With EAM (force field), we obtain for W₆Mo (space group Fmmm, #69) (-1% biaxial strain in the (010) plane) a volume of 16 Å³/atom.
Calculations on Na4SeSO8 (space group F222) with r2SCAN+D3(BJ) yield a volume of 13 Å³/atom.
Calculations on PbSn₄Se₅ (space group I4/mmm, #139) with PET-MAD-S 1.6 (machine-learned potential) yield a volume of 28 Å³/atom.
Calculations on ZnSn3O4 (space group P4mm) (at 1 GPa) with DFT-LDA yield a volume of 16 Å³/atom.
With PET-OMat-S (machine-learned potential), we obtain for NiGe (space group P6/mmm, #191) a volume of 14 Å³/atom. When NiGe (Pnma) is measured, the volume is 13.40 Å³/atom (diffraction).
Calculations on Zr₂GeSiO₈ (space group R3m, #160) (at 6 GPa) with rigid-ion Morse (force field) yield a volume of 24 Å³/atom.
With DFT (PBEsol), we obtain for PtNi3Al4 (space group Pm) a volume of 13 Å³/atom.
Calculations on IrIn₆Si₂O₈ (space group Fm3̄m, #225) with SevenNet-0 (machine-learned potential) yield a volume of 16 Å³/atom.